{"formula": "Ce3Zn4Si4", "sg": "Immm, no. 71", "xc": "DFT-r2SCAN", "volume [Å³/atom]": 19.8}
{"formula": "Al", "sg": "P63/mmc", "xc": "DFT-r2SCAN", "volume [Å³/atom]": 17.5, "measured": "Al (Fm-3m): volume = 16.60 Å³/atom (diffraction)"}
{"formula": "Na3GdI3Br3", "sg": "R3, no. 146", "xc": "r2SCAN+rVV10", "volume [Å³/atom]": 34.5}
{"formula": "Ca2BiF2", "sg": "I4/mmm, no. 139", "xc": "DFT-r2SCAN", "volume [Å³/atom]": 20.3}
{"formula": "SrAl2Ge2O8", "sg": "C2/c, no. 15", "xc": "DFT-r2SCAN", "volume [Å³/atom]": 14.5}
{"formula": "LiNi3O4", "sg": "P-1", "xc": "DFT-r2SCAN", "volume [Å³/atom]": 8.7}
{"formula": "Ag2ZnSiS4", "sg": "Pc, no. 7", "xc": "r2SCAN+rVV10", "volume [Å³/atom]": 20.5}
{"formula": "Er2Ni2In", "sg": "Cmmm, no. 65", "xc": "DFT-r2SCAN", "volume [Å³/atom]": 19.6}
{"formula": "ordered Ba1.875Sr0.125TeO5", "sg": "P1, no. 1", "xc": "r2SCANh", "volume [Å³/atom]": 15.7}
{"formula": "K2In4O7", "sg": "P-31m, no. 162", "xc": "DFT-r2SCAN", "volume [Å³/atom]": 15.3}
{"formula": "Sr2MnCl6", "sg": "P21/c, no. 14", "xc": "r2SCAN+U", "volume [Å³/atom]": 25.9}
{"formula": "Y2PdZn", "sg": "Amm2, no. 38", "xc": "DFT-r2SCAN", "volume [Å³/atom]": 22.9}
{"formula": "rhodium sesquioxide(II)", "xc": "DFT-r2SCAN", "volume [Å³/atom]": 10.2}
{"formula": "BiZr4Te3", "sg": "Pmmn, no. 59", "xc": "DFT-r2SCAN", "volume [Å³/atom]": 26.8}
{"formula": "ErSbO4", "sg": "P-1, no. 2", "xc": "DFT-r2SCAN", "volume [Å³/atom]": 12.2}
{"formula": "quicklime", "case": "spin polarization neglected", "xc": "DFT-r2SCAN", "volume [Å³/atom]": 13.8, "measured": "CaO (Fm-3m): volume = 13.91 Å³/atom (diffraction)"}
{"formula": "CBrF3", "sg": "P21/c", "xc": "r2SCAN+rVV10", "volume [Å³/atom]": 16.8, "measured": "volume = 17.63 Å³/atom (2 K, diffraction)"}
{"formula": "Sr3CoN3", "sg": "P63/m, no. 176", "xc": "DFT-r2SCAN", "volume [Å³/atom]": 18.9}
{"formula": "Ge3As2P", "sg": "C2/m, no. 12", "xc": "rev-vdW-DF2", "volume [Å³/atom]": 22.8}
{"formula": "Ca6Pd5", "sg": "C2/m, no. 12", "xc": "DFT-r2SCAN", "volume [Å³/atom]": 25.4}
{"formula": "Sc3As2Se", "sg": "P-3m1, no. 164", "xc": "r2SCAN+rVV10", "volume [Å³/atom]": 20.3}
{"formula": "Y6Co2Hg", "sg": "Immm, no. 71", "xc": "DFT-r2SCAN", "volume [Å³/atom]": 25.3}
{"formula": "V7Sn", "sg": "I4/mmm", "xc": "DFT-r2SCAN", "volume [Å³/atom]": 14.5}
{"formula": "EuPd3B", "sg": "Pm-3m, no. 221", "xc": "DFT-r2SCAN", "volume [Å³/atom]": 16.3, "measured": "volume = 14.78 Å³/atom (diffraction)"}
{"formula": "MnTaO4", "sg": "P-1, no. 2", "xc": "r2SCAN+U", "volume [Å³/atom]": 11.1}
{"formula": "tristrontium aluminate", "sg": "I-4, no. 82", "xc": "DFT-HSE06", "volume [Å³/atom]": 16.2}
{"formula": "Mg5SeS4", "sg": "I4/mmm", "xc": "DFT-r2SCAN", "volume [Å³/atom]": 18.2}
{"formula": "RbErTe2", "sg": "R-3m, no. 166", "xc": "r2SCAN+rVV10", "volume [Å³/atom]": 36.0}
{"formula": "double perovskite Sr2NiTeO6", "sg": "C2/m, no. 12", "xc": "DFT-HSE06", "volume [Å³/atom]": 12.4, "measured": "volume = 12.33 Å³/atom (diffraction)"}
{"formula": "two-layer pseudowollastonite (calcium metasilicate)", "xc": "DFT-r2SCAN", "volume [Å³/atom]": 13.2, "measured": "volume = 13.27 Å³/atom (diffraction)"}
{"formula": "Cu2InBSe4", "sg": "I-4", "xc": "DFT-r2SCAN", "volume [Å³/atom]": 20.6}
{"formula": "V5C2", "sg": "C2/c, no. 15", "xc": "OFR2", "volume [Å³/atom]": 10.5}